Formula	Space group	System	Method	Remark	Result	experiment
NiAg2	Immm, orthorhombic	-	PBE	-	average electron speed at the Fermi level 4.779 10⁵ m/s	-
Fe2Co3Ga	P4/mmm, tetragonal	biaxial ε_∥ = +3%, (100) plane	PBE	-	electronic density of states near the Fermi level (within about 0.2 eV) 0.489 states/eV per atom; spin polarization ratio near the Fermi energy -26.25 %; largest atomic spin magnetic moment 2.784 Bohr magnetons	-
TiMoCN	Cm, monoclinic	biaxial ε_∥ = -2.4%, (001) plane	PBEsol	-	longest C–X distance (X = first-shell neighbor) 2.125 angstrom; ε_zz (z normal to the (001) plane) 1.344 %	-
W3MoSe8	Pmm2, orthorhombic	biaxial ε_∥ = +1.5%, (010) plane	HSE06@PBE	-	calculated direct band gap 1.579 eV	-
Cu6ZnGe	P-6m2, hexagonal	uniaxial [0001] strain of +2%, laterally clamped	PBEsol	-	avg. NN distance r_NN 2.558 angstrom; shortest center-to-vertex distance in the Ge coordination polyhedron 2.574 angstrom; longest Ge–X distance (X = first-shell neighbor) 2.609 angstrom	-
Zn2SbAsO7	C2/m, monoclinic	-	HSE06	-	calculated direct band gap 3.551 eV	-
Ba2MnVO6	Fm-3m	-	r²SCAN	-	calculated k-mesh bandgap (can be wider than the actual bandgap, values under 0.1 eV given as 0) 0.00 eV	-
open-framework silicon (Si24)	Cmcm, orthorhombic	biaxial ε_∥ = +1.5%, (100) plane	GFN1-xTB (tight binding)	doubtful	conduction-band effective mass 0.54 mₑ	unstrained Si (Fd-3m): electron mass 0.26 mₑ (a conductivity mass)
PtNiSi2	Pm, monoclinic	-	PBEsol	-	shortest center-to-vertex distance in the Ni coordination polyhedron 2.318 angstrom; longest Ni–X distance (X = first-shell neighbor) 3.031 angstrom	-
SrLa2P2Cl2	Cc, monoclinic	biaxial ε_∥ = -1%, (001) plane	PBE	-	average volume per atom 26.9 Å3/atom	-
RuCuAl	F-43m	+3% biaxial strain in the (111) plane, other dimensions held	RPBE	doubtful	average in-plane stress (tensile positive) 7.281 GPa	-
In2SeS	P-6m2, hexagonal	-	r2SCAN+D4	-	B_0 27 GPa	-
Sr3PBi	P-6m2	-	PBE	-	average volume per atom 43.4 Å3/atom	-
Nb2TiRe	P2/m	-1.2% biaxial strain in the (001) plane	PBEsol	without LO-TO splitting	top zone-centre optical mode 257 1/cm	-
Fe4CoNi3	I4/mmm, tetragonal	-	PBEsol	-	electronic density of states near the Fermi level (within about 0.2 eV) 0.879 states/eV per atom; spin polarization ratio near the Fermi energy -31.14 %; largest atomic spin magnetic moment 2.480 Bohr magnetons	-
TiBiFe2O6	R3	-1.5% uniaxial strain along [0001]	PBEsol	not the ground state	average volume per atom 11.4 Å3/atom	-
Fe2Co3Ni3	P4mm, tetragonal	uniaxial strain ε = -0.75% along [110]	PBEsol	-	average volume per atom 10.5 Å3/atom	-
CaCN2 (calcium cyanamide)	R-3m, rhombohedral	+3% [0001]/[1-100] shear strain	PBE	without LO-TO splitting	top zone-centre optical mode 2049 1/cm	unstrained CaCN2 (R-3m): highest zone-centre phonon 2031 cm⁻¹ (powder, IR absorption)
Ge5C3	P3m1, trigonal	-	PBE	doubtful	lattice parameter c 12.12 angstrom	-
La2MnHfO6	P4/mmm, tetragonal	-	PBEsol	-	lattice parameter a 3.999 angstrom; lattice parameter c 7.896 angstrom; crystallographic density D_x 7.987 g/cm3; avg. NN distance r_NN 2.099 angstrom; shortest center-to-vertex distance in the Hf coordination polyhedron 1.999 angstrom; longest Hf–X distance (X = first-shell neighbor) 2.040 angstrom	-
Zr2Cr2WRe	C2/m, monoclinic	-	WC	-	electronic density of states near the Fermi level (within about 0.2 eV) 0.597 states/eV per atom	-
MgZn5O6	Cm, monoclinic	uniaxial strain ε = -2% along [100]	r²SCAN	-	calculated band gap 1.63 eV	-
Ga3AlO6	R3	-0.8% biaxial strain in the (0001) plane	r²SCAN	-	ε_zz (z normal to the (0001) plane) 0.513 %	-
Pb2ZrHfO6	P4mm, tetragonal	constrained to the Pb2ZrTiO6 lattice	HSE06	-	calculated band gap 3.23 eV	-
Ti	Fm-3m	-	optB88-vdW	-	average volume per atom 17.1 Å3/atom	Ti (P63/mmc): volume 17.66 Å³/atom (diffraction)
Li2TaVO6	P4/m, tetragonal	-	HSE06	-	calculated band gap 1.91 eV	-
NbMoTiVSi4	Pmm2, orthorhombic	biaxial ε_∥ = -2.4%, (010) plane	r²SCAN	-	electronic density of states near the Fermi level (within about 0.2 eV) 0.488 states/eV per atom	-
Li4V3SbO8	C2/m	-	PBE+U	-	E_f -2.23 eV per atom	-
BiSb3SeTe5	Cm, monoclinic	-	PBE+D3(BJ)	-	shortest center-to-vertex distance in the Sb coordination polyhedron 2.819 angstrom; longest Sb–X distance (X = first-shell neighbor) 3.208 angstrom	-
TiSiO4 (titanium orthosilicate)	Cmmm, orthorhombic	biaxial ε_∥ = +1%, (001) plane	PBEsol	-	ΔE vs. the undeformed cell 2.234 meV/atom; average in-plane stress (tensile positive) 4.279 GPa	-
W2Mo2Se3Te5	Pm, monoclinic	+2.25% [100]/[010] shear strain	PBE+D3(BJ)	-	electronic density of states near the Fermi level (within about 0.4 eV) 0.316 states/eV per atom; ΔE vs. the undeformed cell 2.022 meV/atom; shear stress 1.253 GPa	-
Pt3Te2	-	sheet	rSCAN	-	calculated band gap 0.00 eV	-